Calculated properties

Within DFT (PBEsol), AlTe2Zr6 (P31m) is found to have a DOS near EF (about ±0.4 eV) of 0.759 states/eV per atom. Within MACE-MPA-0 (machine-learned potential), the (110) facet of Co4NiPd2Pt3 (P4/mmm) (5.6 Å thick) is found to have a surface energy of 1.9 J/m^2. A neutral tin monovacancy in Br5CsSn2 (Fmmm) (supercell size: 32 atoms, reference: pure elements) was studied in PET-OMat-S (machine-learned potential), where its formation energy E_f equals 2.0 eV. Within Stillinger-Weber (force field), Cd4HgS2Se3 (Cm) is found to have a mean atomic volume of 27 Å^3/atom. Within DFT (PBEsol), LaPt4 (I4/mmm) is found to have a θD from elastic constants of 157.7 K. Antimony replacing selenium (site 3 of 7) in Pt2SSe7Zr2 (P3m1) (site fraction 1/21) was studied in optB88-vdW, where its DOS near EF (about ±0.4 eV) equals 0.241 states/eV per atom. AgNO3 (P21212) was studied in r²SCAN+SOC, where its mean atomic volume equals 13 Å^3/atom. As measured, AgNO3 (Pbca) has a volume of 12.97 Å³/atom (diffraction). The (11-20) facet of AsPdY (P63mc) (6.4 Å thick) was studied in HSE06 hybrid DFT (remark: doubtful: this k-mesh is coarse for a metal), where its CBM depth below vacuum equals 3.8 eV. Within DFT (PBEsol), the (110) facet of PdPt4Ru (P4/mmm) (5.8 Å thick) is found to have a vacuum work function of 5.5 eV. Within HSE06 hybrid DFT, the (110) surface of Ba2CdAsBi (Cmc21) (18.3 Å film) is found to have a theoretical smallest valence-to-conduction band gap at the same k-point of 0.793 eV. Within DFT (PBEsol), OsRu3Ta12 (I4/mmm) is found to have an E_f of -0.3 eV/atom. A nanosheet of Cl2Ti (R3m) (2-layer) was studied in HSE06+D3(BJ), where its theoretical smallest valence-to-conduction band gap at the same k-point equals 1.522 eV and its hole effective mass (harmonic mean over directions) equals 0.455 m_0. Within r²SCAN+D3(BJ), a nanosheet of ReS4W (Cm) (layer count 1) is found to have an E_f of -0.6 eV/atom. Within HSE06 hybrid DFT, germanium replacing antimony (site 2 of 3) in Ba2PdRh3Sb4 (C222) (site fraction 1/12) is found to have a substitutional energy of 0.6 eV. The (100) surface of Ruddlesden-Popper Ba2ZrO4 (I4/mmm) (4.2 Å film) was studied in r²SCAN+D3(BJ)-ATM, where its IP equals 4.0 eV. Within r2SCAN meta-GGA, the (110) facet of As2Rb3 (C2/c) (6.3 Å thick) is found to have a vacuum work function of 1.8 eV. The (100) surface of Zr2Zn3 (P4/mbm) (6.5 Å film) was studied in r²SCAN+D3(BJ)-ATM, where its vacuum work function equals 3.3 eV. Platinum replacing nickel (site 1 of 3) in Fe3MnNi3 (R3m) (doped with 8.33% platinum) was studied in r2SCAN meta-GGA, where its DOS near EF (about ±0.4 eV) equals 0.822 states/eV per atom, its spin polarization around the Fermi energy equals -60.24 %, its total magnetization of the cell equals 55.66 μB and its largest local magnetic moment (spin contribution) equals 3.375 μB. Na2O2Sr (P-3m1) was studied in HSE06 hybrid DFT, where its theoretical largest eigenvalue gap in the neighborhood of the Fermi level equals 4.276 eV and its theoretical E_gap (HOMO-LUMO) equals 4.276 eV. Within optPBE-vdW, Ga2PbBr6 (R3) is found to have a me* of 0.52 m_0. AlCu2GaS4 (Fmm2) was studied in revM06, where its median optical transition energy E_med equals 9.261 eV. Within BLYP, the (010) surface of HfPdSb (Pnma) (8.7 Å film) is found to have a vacuum work function of 3.6 eV. Within BLYP, sodium replacing tantalum (12-fold site) in B2Ta3 (P4/mbm) (site fraction 1/18) (remark: doubtful: it includes the strain energy of another functional's geometry) is found to have a substitutional energy of 3.4 eV. Within HSE06 hybrid DFT, La2LiMg4Pt (Pm) is found to have a DOS near EF (about ±0.4 eV) of 0.507 states/eV per atom.